trigonal Nb1 P3 Ta1 W1 (P3m1, No. 156) by DFT-LDA => formation energy from the elements -0.9 eV per atom
Si (I-43m), at 1 GPa by PBE0@PBE => computed minimum vertical band gap 2.645 eV [measured: Si (phase not stated) at ambient pressure: smallest direct gap = 3.4 eV (4.2 K, at the Γ point)]
rhombohedral In1 O3 Sc1 (R3c, No. 161) by GGA-PBEsol => electron band mass 0.39 m0
tetragonal F6 Mg1 Rb2 Zn1 (P4/mmm, No. 123) by GGA-PBEsol => electron band mass 0.52 m0
zinc blende ZnTe, under biaxial strain of +0.75% in the (001) plane by GGA-PBE (remark: doubtful) => relative permittivity ε<sub>r</sub> (electronic contribution, averaged over directions) 9.281 [measured: unstrained ZnTe (F-43m): electronic permittivity = 7.28]
rhombohedral N5 Nb4 Zr1 (R-3m, No. 166) by r²SCAN => mean density of states in a window of roughly ±0.2 eV centred on E<sub>F</sub> 0.416 states/eV per atom
tetragonal hafnium dihydride (HfH<sub>2</sub>) (I4/mmm, No. 139), lattice fixed to that of TiH<sub>2</sub> by r²SCAN => softest optical mode frequency at q = 0 (negative if unstable) 1378 cm-1
Nb3 S4 Se2, two-dimensional structure by PW91 (remark: doubtful) => workfunction 6.0 eV
orthorhombic Si4 Ta1 Ti2 Zr1 (Cmmm, No. 65), uniaxial strain ε = -1% along [100] by GGA-PBEsol => unit cell dimension a 7.272 angstrom, b lattice parameter 8.930 angstrom, length of lattice vector c 3.778 angstrom, ρ 6.500 g cm⁻³, mean nearest-neighbor separation 2.614 angstrom, min. Ti–1NN distance 2.625 angstrom
zinc blende beryllium oxide by PET-OMat-S (machine-learned potential) => volume per atom 7 Å3/atom [measured: BeO (P63mc): volume = 6.90 Å³/atom (diffraction)]
Mo1 Te4 W1, two-dimensional structure, in-plane strain: -1.6%, biaxial by DFT-LDA (remark: without LO-TO splitting) => highest optical phonon frequency at Γ 295 cm-1
In2GaSb3 (P3m1), +1% biaxial strain in the (0001) plane by GGA-PBEsol (remark: doubtful) => mean density of states in a window of roughly ±0.2 eV centred on E<sub>F</sub> 0.037 states/eV per atom
Bi8Te9 (R-3m) by SevenNet-l3i5+D3(BJ) (machine-learned potential) => formation energy from the elements -0.2 eV per atom [measured: formation enthalpy = -286.9 kJ/mol, or -0.1749 eV/atom (powder, 298 K, EMF of concentration cells)]
ScTaO4 (P-4m2) by GGA-PBEsol (remark: doubtful) => electron band mass 0.64 m0
2H-zinc sulfide by PBE+D3(BJ) => Hill shear modulus 32.28 GPa, E<sub>VRH</sub> 84.83 GPa, second-order elastic constant C<sub>11</sub> 121.3 GPa, second-order elastic constant C<sub>12</sub> 58.68 GPa, second-order elastic constant C<sub>13</sub> 44.51 GPa [measured: shear modulus = 33.3 GPa (single crystal), Young's modulus = 87.3 GPa (single crystal), C11 = 131.2 GPa, C12 = 66.3 GPa, C13 = 50.9 GPa]
trigonal Cd3 S2 Se1 (P3m1, No. 156) by PW91 => volume per atom 27 Å3/atom
cubic Al2 C1 N1 Sc6 (Fm-3m, No. 225) by r²SCAN => formation energy from the elements -1.0 eV per atom
tetragonal Ba3 Hf2 O9 Pb1 (P4/mmm, No. 123) by GGA-PBEsol => bulk elastic modulus 152 GPa
rhombohedral In3 N7 Sc4 (R3m, No. 160) by WC => volume per atom 12 Å3/atom
ferroelectric LiTaO3 (R3c) by GGA-PBE (remark: without LO-TO splitting) => highest optical phonon frequency at Γ 889 cm-1
NiWO4 (P2/c), -1.2% uniaxial strain along [100] by GGA-PBE => volume per atom 11 Å3/atom [measured: unstrained NiWO4 (P2/c): volume = 10.65 Å³/atom (diffraction)]
zinc-blende CuCl (F-43m), -1% uniaxial strain along [001] by RPBE (remark: without LO-TO splitting) => highest optical phonon frequency at Γ 106 cm-1 [measured: unstrained CuCl (F-43m): highest zone-centre phonon = 166 cm⁻¹ (4.2 K, inelastic neutron scattering)]
rhombohedral barium iodide (BaI<sub>2</sub>) (R-3m, No. 166) by optB86b-vdW (remark: doubtful: it includes the strain energy of another functional's geometry) => formation energy from the elements -2.1 eV per atom [measured: BaI2 (Pnma): formation enthalpy = -602 kJ/mol (298 K)]
cubic Ge1 Ta1 (F-43m, No. 216) by revPBE => mean density of states in a window of roughly ±0.2 eV centred on E<sub>F</sub> 0.857 states/eV per atom, mean magnitude of the group velocity on the Fermi surface 3.615 10⁵ m/s
orthorhombic Au8 S1 (Immm, No. 71) by TPSS => computed E<sub>g</sub> 0.0 eV
MoSi (P213) by GGA-PBE => unit cell dimension a 4.878 angstrom, ρ 7.096 g cm⁻³, mean nearest-neighbor separation 2.443 angstrom, min. Si–1NN distance 2.443 angstrom, first-shell Si bond distance (max.) 3.011 angstrom
tetragonal Cd1 Mn1 O2 (P4/mmm, No. 123) by GGA-PBE (remark: not the ground state) => formation energy from the elements -1.1 eV per atom
trigonal Co2 Ge1 Ni2 Si1 (P3m1, No. 156) by PET-OMat-S (machine-learned potential) => volume per atom 11 Å3/atom
SiGe (P63/mmc) by GFN1-xTB (tight binding) => volume per atom 19 Å3/atom
tetragonal Ba4 O1 Rb1 Sb3 (I4/mcm, No. 140) by GGA-PBE => formation energy from the elements -1.3 eV per atom
monoclinic Ge1 O8 Si1 Sn2 (Pm, No. 6) by GGA-PBEsol => computed E<sub>g</sub> 1.5 eV
MoPtS4 (P-3m1), -2% uniaxial strain along [0001] by PBE+D3(BJ) => volume per atom 17 Å3/atom